Simulation summary

GGA-PBEsol predicts that BaPbTi₂O₆ (I4mm, No. 107) has an energy of mixing from PbTiO3 and BaTiO3 in the P4mm structure of 1.811 meV/atom. GGA-PBE gives Cs4Na3LiSi2O8 (P1) a density of 4.001 g/cm³, a mean distance to the nearest neighbour of 2.074 Å, a lattice constant a of 6.132 Å, a lattice constant b of 6.269 Å, a lattice constant c of 8.866 Å and a mean distance from Li to its 4 nearest neighbours of 2.104 Å. GGA-PBEsol predicts that a nanosheet of BiSbSe₃ has an electron affinity of 5.19 eV. r²SCAN predicts that MgCdZn₂O₄ (Amm2, No. 38) has a lattice constant a of 3.323 Å, a lattice constant b of 7.853 Å, a lattice constant c of 8.270 Å, a density of 5.101 g/cm³, a mean distance to the nearest neighbour of 1.989 Å and a shortest distance between two atoms of 1.966 Å. HSE06@PBE gives the (010) surface of GaAl2P2As (Imm2) (17.8 Å film) a calculated smallest direct gap of 2.344 eV. GGA-PBE gives a (001) film of Sr2MnO4 (about 12 Å thick, with Pb for the outermost Sr) a density of states within about 0.2 eV of the Fermi level of 0.112 states/eV per atom, a spin polarisation near the Fermi level of 98.47 % and a largest spin moment on one atom of 2.648 μB. GGA-PBEsol gives Sb substituting for Si (site 2 of 2) in alpha-Si3N4 (P31c) (1 in 12) (remark: doubtful: it includes the strain energy of another functional's geometry) a substitution energy of 6.70 eV. r²SCAN predicts that manganese replacing chromium in magnesiochromite (MgCr₂O₄) (25% Mn doping) (remark: not the ground state) has a calculated widest gap near the Fermi level of 0.350 eV and a calculated gap between filled and empty levels of 0.350 eV. Experimentally, MgCr2O4 (Fd-3m) has a band gap of 3.1 eV (nanostructure).